First-principles data

According to PET-OMAD-S (machine-learned potential), CaAuIn intermetallic (No. 62) has a mean atomic volume of 23.3 Å3/atom. Measurements on it find a volume of 23.72 Å³/atom (diffraction). According to r2SCAN+D3(BJ), TaW4S8Se2 (No. 8) has a formation enthalpy of -0.97 eV atom⁻¹. According to PET-OMat-S (machine-learned potential), the (101) face of BaSr2Fe2O6 (barium strontium iron oxide) (No. 139) (7.6-Å-thick slab) (remark: not the ground state) has a surface energy per unit area of 0.62 J m⁻². According to r2SCAN-L, the (100) face of BaIrPtGa2 intermetallic (No. 129) (10.9-Å-thick slab) (remark: doubtful: it includes the strain energy of another functional's geometry) has a surface energy per unit area of 0.96 J m⁻². At the DFT (PBEsol) level, Sn substituting for Ge in BaInAuGe2 (I4mm) (1 in 10) shows a near-Fermi-level density of states (DOS, window half-width ≈ 0.4 eV) of 0.359 states/eV per atom. According to DFT (LDA), C substituting for N (next to 2 Hf and 4 Ti) in Hf3TiN4 (P4/mmm) (1 in 16) (remark: doubtful: it includes the strain energy of another functional's geometry) has a substitution energy of 2.33 eV. According to hybrid DFT (HSE06), La3Zn8GaIn3 intermetallic (No. 1) (long dopant–dopant distance) (remark: doubtful: it includes the strain energy of another functional's geometry) has a binding energy Eb of the defect pair (negative for attraction) of -0.013 eV. At the r2SCAN+SOC level, the (111) face of palladium silicide (Pd2Si) (No. 225) (13.1-Å-thick slab) shows a surface energy per unit area of 1.02 J m⁻².